First-principles data

When tetragonal KLaCl$_{4}$ (space group P4/mmm) is calculated with LDA+SOC, the volume is 26.7 Å³ per atom. We ran PBEsol on monoclinic ordered PbS$_{0.25}$Se$_{0.5}$Te$_{0.25}$ (space group P2/m) and found that its volume is 29.0 Å³ per atom. We ran EAM (force field) on tetragonal Co$_{2}$PtPd (space group P4/nmm) and found that its volume is 12.9 Å³ per atom. Experiment gives C4H4O2 (P-1) at ambient pressure a volume of 10.77 Å³/atom (226 K, diffraction). When triclinic C$_{4}$H$_{4}$O$_{2}$ (space group P-1) (1 GPa) is calculated with rVV10, the volume is 9.2 Å³ per atom. When tetragonal Zn$_{5}$In$_{2}$Se$_{8}$ (space group I-4m2) is calculated with r2SCAN, the volume is 24.9 Å³ per atom. We ran r2SCAN on hexagonal Na$_{6}$CrS$_{4}$ (space group P6$_{3}$mc) (alternating spin-up and spin-down (0001) planes) and found that its volume is 21.6 Å³ per atom. We ran TPSS on rhombohedral K$_{5}$H$_{4}$Cl (space group R-3m) and found that its volume is 25.1 Å³ per atom. When tetragonal HfZrTaO$_{6}$ (space group I4mm) is calculated with SevenNet-0 (machine-learned potential), the volume is 10.9 Å³ per atom. Experiment gives SiC (P3m1) a volume of 10.34 Å³/atom (diffraction). When 10H-SiC (space group P3m1) is calculated with HSE06, the volume is 10.3 Å³ per atom. We ran r2SCAN on cubic PuIn$_{3}$ (space group Pm-3m) (remark: not the ground state) and found that its volume is 25.3 Å³ per atom. We ran PET-OMAD-S (machine-learned potential) on rhombohedral Ba$_{2}$PtCu (space group R3m) and found that its volume is 35.8 Å³ per atom. When rhombohedral Zr$_{4}$Ru$_{2}$NiGa (space group R-3m) (+0.8% [0001] uniaxial strain) is calculated with r2SCAN, the volume is 17.6 Å³ per atom. We ran r2SCAN on KYbBr3 (space group Pm-3m) and found that its volume is 35.0 Å³ per atom. When hexagonal NpAlGa (space group P6/mmm) is calculated with PBEsol, the volume is 18.0 Å³ per atom. When monoclinic Ba$_{2}$SnO$_{2}$S$_{2}$ (space group P2$_{1}$/m) is calculated with PBEsol, the volume is 22.7 Å³ per atom. When trigonal TiPt$_{2}$S$_{2}$Se$_{4}$ (space group P-3m1) is calculated with vdW-DF-cx, the volume is 20.7 Å³ per atom.